Formula, Space group, Theory, Volume per atom [Å3/atom], experiment
Li2CaMnCl8, P-1, r2SCAN+U+rVV10, 22.8, -
FeRh5Zn4, P4/mmm, r²SCAN, 13.3, -
MnMoO4, Cmcm, r2SCAN+U, 14.1, MnMoO4 (C2/m): volume 14.23 Å³/atom (diffraction)
YCuGa5, P4/mmm, r²SCAN, 17.9, -
Li2GaBS4, I-4, r²SCAN, 17.4, -
Ta4Nb3W2, C2/m, r²SCAN, 17.5, -
CuTe3, R-3m, r2SCAN+rVV10, 25.0, -
Tl2CeCu2Se4, C2/m, r2SCAN+rVV10, 24.7, -